Computed values

* PdPtNi2 (P4mm): EAM (force field) compression modulus 190 GPa
* CaRuO3 (I4/mcm): PBEsol (remark: doubtful) average volume per atom 11 Å3/atom; vs lab value: CaRuO3 (Pnma): volume = 11.29 Å³/atom (diffraction)
* YInSc8Ga2N12 (C2/m): PBEsol electron effective mass 0.25 m_e
* InGaSb2 (P3m1), -2% biaxial strain in the (0001) plane: PBE strain perpendicular to the (0001) plane 0.925 %
* CeMo2CSi2 (P4/mmm), (110)-plane biaxial strain: +0.5%: PBE (remark: doubtful) N(E) within ~0.2 eV of EF 0.818 states/eV per atom
* TaNiGa2 (I4/mmm): PW91 N(E) within ~0.2 eV of EF 1.140 states/eV per atom, Fermi velocity averaged over the Fermi surface 2.286 10⁵ m/s
* SiC (R3m): PET-OMAD-S (machine-learned potential) formation energy per atom 0.5 eV atom⁻¹; vs lab value: SiC (phase not stated): formation enthalpy = -65.3 kJ/mol (298 K)
* GeBi4Te7 (P-3m1), (0001)-plane biaxial strain: +3%: LDA (remark: doubtful: the gap is so narrow that the bands may be inverted) reciprocal of the direction-averaged inverse hole effective mass 0.076 m_e